Calculated properties

| Formula | Symmetry | System | Method | Remark | Result | lab value |
|---|---|---|---|---|---|---|
| CuHg(SeO3)2 | P21/c, No. 14 | - | r²SCAN+U | - | cell parameter a 7.588 Å; lattice constant b 10.456 Å; unit-cell edge length c 7.494 Å; unit-cell angle β 94.76 ° | - |
| CaTiSiO5 | C2/c | - | r²SCANh | - | cell parameter a 6.562 Å; lattice constant b 8.677 Å; unit-cell edge length c 7.021 Å; unit-cell angle β 113.82 ° | - |
| CsCl-type ZrIr | - | - | r²SCAN+rVV10, corrected for spin-orbit coupling | - | formation enthalpy -0.81 eV atom⁻¹ | - |
| EuF2 | Fm-3m | - | PBEsol, Reuss's bound at 300 K, on the crystal relaxed again in that | - | K_0 70 GPa | bulk modulus 64.4 GPa (fluorite, 300 K, adiabatic, ultrasonic pulse) |
| rock-salt magnesium oxide | - | - | r2SCAN | - | cell parameter a 4.213 Å | a = 4.21 Å (rock-salt, 298 K) |
| Ni2NbAl | Fm-3m | - | r²SCAN+D3 | - | magnetic moment per atom 0.00 μ_B/atom | - |
| rock-salt silver chloride | - | - | PBE0 | - | G_iso 8.36 GPa; E_iso 23.5 GPa; Poisson's ratio of a randomly oriented polycrystal 0.408; stiffness matrix element C11 55.9 GPa; stiffness matrix element C12 36.1 GPa; stiffness matrix element C13 36.1 GPa | shear modulus 8.1 GPa (rocksalt), Young's modulus 20 GPa, Poisson's ratio 0.414 (isotropic average of measured elastic constants), C11 75.8 GPa (at a low temperature, from ultrasonic speeds of sound, on a single crystal), C12 36.2 GPa (single crystal, 293 K, ultrasonic) |
| cervantite (antimony tetroxide) | - | - | SCAN | - | formation enthalpy -1.42 eV atom⁻¹ | formation enthalpy -908 kJ/mol for Sb2O4 (orthorhombic) |
| AuGa2 | Fm-3m, No. 225 | - | MS2 | - | stiffness matrix element C33 107 GPa; stiffness matrix element C44 26.6 GPa; stiffness matrix element C66 26.6 GPa | - |
| antifluorite sodium sulfide | Fm-3m, No. 225 | - | r²SCAN+D3 | - | G_iso 20.3 GPa; E_iso 50.6 GPa; Poisson's ratio of a randomly oriented polycrystal 0.243; stiffness matrix element C11 60.1 GPa; stiffness matrix element C12 19.2 GPa; stiffness matrix element C13 19.2 GPa | C11 81.4 GPa (antifluorite), C12 33.4 GPa (antifluorite) |
| monoclinic CuMnO2 | - | - | rVV10 | - | calculated direct gap E_g^dir 0.82 eV | - |
| C40 niobium disilicide | - | - | PET-OMATPES (a learned potential that was trained on r²SCAN), at its own relaxed structure and not DFT's | - | mean atomic volume 14.6 Å³ per atom | volume 14.60 Å³/atom (diffraction) |
| Ti4O7 | P-1 | - | optB86b-vdW | - | cell parameter a 5.582 Å; lattice constant b 6.893 Å; unit-cell edge length c 7.123 Å; α 64.22 °; unit-cell angle β 71.29 °; unit-cell parameter γ 75.30 ° | a = 5.593 Å (X-ray diffraction, on the paper's own axes) |
| C40 vanadium disilicide | - | - | vdW-DF2 | - | mean atomic volume 13.5 Å³ per atom | volume 12.82 Å³/atom (diffraction) |
| orthorhombic iron diselenide | - | - | revPBE | - | cell parameter a 4.832 Å; lattice constant b 5.811 Å; unit-cell edge length c 3.621 Å | a = 4.8 Å (oP6, on the paper's own axes) |
| tetragonal TlSe | I4/mcm | - | HSEsol | - | characteristic Debye temperature Θ 145 K | Debye temperature 180 K (tetragonal) |
| rutile nickel fluoride | - | - | BEEF-vdW | - | longitudinal sound velocity 5.80 km s⁻¹; shear-wave speed 2.97 km s⁻¹; characteristic Debye temperature Θ 425 K | longitudinal speed of sound 6.147 km/s (rutile, 300 K, isotropic Hill average from single-crystal elastic constants, ultrasonic pulse), transverse speed of sound 3.088 km/s (rutile, 300 K, isotropic Hill average from single-crystal elastic constants, ultrasonic pulse), Debye temperature 459 K (single crystal, from elastic constants) |
| K2SiO3 (potassium metasilicate) | P21/c, No. 14 | - | MS2 | - | cell parameter a 6.263 Å; lattice constant b 12.819 Å; unit-cell edge length c 15.724 Å; unit-cell angle β 107.30 ° | - |
| Cr2AlC MAX phase | P63/mmc | - | PBE+D3 | - | mean atomic volume 10.8 Å³ per atom | - |
| cubic barium zirconate | Pm-3m, No. 221 | - | RPBE | the highest of several | longitudinal optical phonon frequency at the Γ point 638 1/cm | - |
| CsSbS2 | P21/c, No. 14 | on the r2SCAN+rVV10 structure | QSGW | - | calculated E_g 3.60 eV | - |
| YAG (YAG) | Ia-3d, No. 230 | - | HSEsol | - | stiffness matrix element C33 349 GPa; stiffness matrix element C44 117 GPa; stiffness matrix element C66 117 GPa | C44 115 GPa (garnet, single crystal, 298 K) |
| α-magnesium bismuthide | - | - | HSE06 | - | calculated direct gap E_g^dir 0.30 eV | - |
| filled skutterudite CeRu4P12 | - | - | r²SCAN+D4 | - | formation enthalpy -0.80 eV atom⁻¹ | - |
| LiSrAlF6 | P-31c | - | r²SCAN+rVV10 | - | cell parameter a 5.036 Å; unit-cell edge length c 10.247 Å | a = 5.07, c = 10.19 Å (single crystal) |
| rock-salt SrSe | Fm-3m | - | PBE0 | - | stiffness matrix element C33 101 GPa; stiffness matrix element C44 22.7 GPa; stiffness matrix element C66 22.7 GPa | - |
| Al2Mo3O12 (aluminum molybdate) | P21/c, No. 14 | - | r²SCAN+rVV10 | - | formation enthalpy -2.47 eV atom⁻¹ | - |
| hexagonal close-packed lutetium | - | - | revPBE | - | mean atomic volume 30.1 Å³ per atom | volume 29.50 Å³/atom (diffraction) |
| spinel MnV2O4 | - | - | HSE06+D3 | D3 may have made this false | calculated direct gap E_g^dir 2.64 eV | - |
| rock-salt LiCl | Fm-3m | - | HSE06+D3 | - | characteristic Debye temperature Θ 466 K | Debye temperature 420 K |
| BaYb2CuO5 | Pnma | - | revPBE+D3 | - | formation enthalpy -2.37 eV atom⁻¹ | - |
| SrSn2Se4 | Fdd2, No. 43 | - | LAK | it relaxed far from the starting structure | cell parameter a 21.845 Å; lattice constant b 21.357 Å; unit-cell edge length c 15.865 Å | a = 21.892, b = 21.893, c = 13.547 Å (293 K, diffraction, on the paper's own axes) |